First-principles data

Formula & Symmetry & measured & Theory & Result \\
\hline
HfS2 & P42/nmc & HfS2 (hexagonal, P-3m1): density 6.03 g/cm³ (theoretical density) & LDA & ρ 6.970 g/cm3; nearest-neighbor distance averaged over all atoms 2.496 Å; unit cell dimension a 4.300 Å; c-axis lattice parameter 6.253 Å; average distance from the S site to its 10 nearest neighbors 2.932 Å \\
rhombohedral zirconium germanate & R3̄m & - & PBEsol & ρ 6.326 g/cm3; nearest-neighbor distance averaged over all atoms 2.111 Å; unit cell dimension a 3.417 Å; c-axis lattice parameter 17.74 Å; average distance from the Ge site to its 8 nearest neighbors 2.098 Å \\
orthorhombic-I zirconium dioxide & Pbca & a = 10.086, b = 5.261, c = 5.091 Å (powder, time-of-flight neutron diffraction, on the paper's own axes); ZrO2 (phase not stated): density 6.1 g/cm³ (ceramic, approximate value) & PBEsol & ρ 5.848 g/cm3; nearest-neighbor distance averaged over all atoms 2.104 Å; unit cell dimension a 5.194 Å; cell length b 5.296 Å; c-axis lattice parameter 10.17 Å; minimum distance from Zr to any other atom 2.060 Å \\
hexagonal AlO₆Sc₂Y & P6̄m2 & - & PBEsol & ρ 4.116 g/cm3; nearest-neighbor distance averaged over all atoms 2.015 Å; unit cell dimension a 3.460 Å; c-axis lattice parameter 11.74 Å; average distance from the Y site to its 5 nearest neighbors 2.103 Å \\